{"compound": "BaHgS2", "space_group": "Pmc21", "method": "PBE0", "theoretical lowest direct bandgap [eV]": 2.70}
{"compound": "Zn2P2S6", "space_group": "C2/m, monoclinic", "method": "HSE06", "theoretical E_gap [eV]": 3.23, "experimental value": "band gap 3.5 eV"}
{"compound": "thorium sulfide (Th2S3)", "space_group": "Pnma, orthorhombic", "method": "r²SCAN0", "theoretical lowest direct bandgap [eV]": 0.65}
{"compound": "ytterbium boride (YbB6)", "space_group": "Pm-3m, cubic", "method": "r²SCAN, corrected for spin-orbit coupling", "formation energy [eV atom⁻¹]": -0.49}
{"compound": "indium niobium oxide (InNbO4)", "space_group": "P2/c, monoclinic", "method": "HSE06+D3", "theoretical lowest direct bandgap [eV]": 5.10}
{"compound": "platinum selenide (PtSe2)", "space_group": "P-3m1, trigonal", "method": "vdW-DF2", "cell volume per atom [Å3/atom]": 24.7, "experimental value": "volume 20.18 Å³/atom (diffraction)"}
{"compound": "BaTiSi3O9", "space_group": "P-6c2", "method": "PBE+D3", "elastic constant C33 [GPa]": 209, "elastic constant C44 [GPa]": 54.7, "elastic constant C66 [GPa]": 58.5}
{"compound": "P2Se5", "space_group": "P2_1/c, monoclinic", "method": "r²SCANh", "formation energy [eV atom⁻¹]": -0.05}
{"compound": "alpha-quartz-type GaAsO4", "space_group": "P3121", "method": "r²SCAN+D3", "unit cell dimension a [Å]": 4.951, "unit cell dimension c [Å]": 11.398, "experimental value": "a = 4.997, c = 11.386 Å (experimental value quoted from Cambon et al.)"}
{"compound": "rock-salt SrSe", "space_group": "Fm-3m", "method": "SCAN", "unit cell dimension a [Å]": 6.242, "experimental value": "a = 6.23 Å (cF8)"}
{"compound": "yttrium gallium oxide (Y3Ga5O12)", "space_group": "Ia-3d, cubic", "method": "PBE+D3", "unit cell dimension a [Å]": 12.335, "experimental value": "a = 12.27 Å (garnet)"}
{"compound": "ruthenium titanium silicide (Ru2TiSi)", "space_group": "Fm-3m, cubic", "method": "PBE", "unit cell dimension a [Å]": 5.996, "experimental value": "a = 5.96 Å (L2_1, powder, XRD Rietveld refinement)"}